First-principles data

* HgZn2Te3 (P3m1), +3.6% shear strain between [1-100] and [11-20]: M11-L computed electronic band gap 1.44 eV
* cubic Li3N (Pm-3m, No. 221), -1.5% uniaxial strain along [001]: PET-MAD-S 1.6+D3(BJ) (machine-learned potential) atomic volume 13.9 Å^3/atom; vs experimental value: unstrained Li3N (P6/mmm): volume 11.36 Å³/atom (diffraction)
* tetragonal WNbSi4 (P4/nmm, No. 129): r2SCAN meta-GGA ρ(300 K) 17.8 μΩ cm
* BaCa3Zn4Ge4 (C2/m): r2SCAN meta-GGA electronic DOS in a window of about ±0.4 eV centered on the Fermi energy 0.195 states/eV per atom